formula; symmetry; case; theory; result; experiment
NbTe3; Cmcm; -; optB86b-vdW; "density 7.49 g/cm³; energy above competing phases 2 meV/atom; states at Fermi level 0.48 per eV per atom"; -
triclinic Bi2O2(SO3); P1; (100) surface plane; r2SCAN meta-GGA; surface energy 0.47 J/m²; -
orthorhombic perovskite LaScO3; -; -; G0W0 with spin-orbit coupling; theoretical band gap 6.97 eV; band gap = 6.0 eV (onset of optical conductivity)
CaSnN2; P-4m2; no spin; r2SCAN meta-GGA; volume 16.5 Å³ per atom; -
tetragonal LiCaPaF8; I-4; -; DD-RSH-CAM with spin-orbit coupling; theoretical excess of the least direct gap over the band gap by DD-RSH-CAM 0.01 eV; -
NaGdTi2O6; Pmn21; -; HSE06 hybrid DFT; "theoretical least direct gap 4.10 eV; density 5.58 g/cm³; energy above competing phases 28 meV/atom"; -
ThWB4; Cmmm; -; r2SCAN meta-GGA; "density 11.18 g/cm³; energy above competing phases -13 meV/atom; cohesive energy 7.00 eV/atom; states at Fermi level 0.33 per eV per atom"; density = 11.25 g/cm³ (X-ray density, X-ray diffraction)
B2 YSb; -; -; r2SCAN meta-GGA; volume 27.5 Å³ per atom; YSb (Fm-3m): volume = 29.28 Å³/atom (diffraction)
Ruddlesden-Popper SrLa2Al2O7; -; -; HSE06 hybrid DFT; theoretical band gap 4.36 eV; -
hexagonal Fe9Pb2Ge7; P6/mmm; -; r2SCAN with spin-orbit coupling in second variation; orbital moment of the most magnetic atom in r2SCAN 0.045 μB; -
beta-KSiH3; -; -; G₀W₀@r2SCAN; "theoretical band gap by G0W0 4.37 eV; width of the top group of valence bands by G0W0 1.80 eV; theoretical excess of G0W0's gap over the width of the top valence bands 2.57 eV; depth of the outer core band under the valence top by G0W0 15.52 eV; empty range above the outer core band 6.24 eV; theoretical excess of G0W0's gap over the outer core band's depth -11.15 eV"; -
monoclinic Sc5Se2; C2/c; (20-1) surface plane; r2SCAN meta-GGA; surface energy 1.10 J/m²; -